Task: estimate the DFT-r2SCAN result for MgFeO3 (R3).
Answer: energy of formation -2.0 eV/atom

Task: estimate the DFT-r2SCAN result for UMo2B6 (Immm).
Answer: energy of formation -0.5 eV/atom

Q: What does DFT-r2SCAN give for Co2Pt4Ga (C2/m)?
A: The density is 16.29 g/cm³, the energy above competing phases is 48 meV/atom, the cohesive energy is 5.28 eV/atom and the states at Fermi level is 0.47 per eV per atom.

Q: What does r2SCAN+rVV10 give for Pt3Te4 (P-3m1)?
A: The volume is 25 Å³/atom.
When Pt3Te4 (R-3m) is measured, the volume is 23.21 Å³/atom (diffraction).

Q: What does PBEsol against the same mixture give for Ta5WTe2 (P4mm) (compare: mixture)?
A: The energy in PBEsol above the mixture of its competing phases is 39 meV per atom.

Q: What does r2SCAN+rVV10 give for KAgPo (Pnma)?
A: The bulk modulus is 32 GPa.

Q: What does r2SCAN+U give for CuFeO(AsO4) (C2/c)?
A: The density is 4.81 g/cm³ and the energy above competing phases is 36 meV/atom.

Task: estimate the DFT-r2SCAN result for Gd4N2Se3 (C2/m).
Answer: net moment 0.0 μB/atom

Task: estimate the DFT-r2SCAN result for W2Os3Pd3 (P-6m2).
Answer: net moment 0.0 μB/atom

Task: estimate the DFT-r2SCAN result for La2ReO6 (P21/c).
Answer: volume 15 Å³/atom

Task: estimate the DFT-r2SCAN result for LiNi2H3 (P3112).
Answer: density 5.52 g/cm³, energy above competing phases 65 meV/atom, cohesive energy 3.16 eV/atom and states at Fermi level 0.25 per eV per atom

Q: What does DFT-HSE06 give for GaBrCl2 (C2/m)?
A: The calculated least direct gap is 4.85 eV.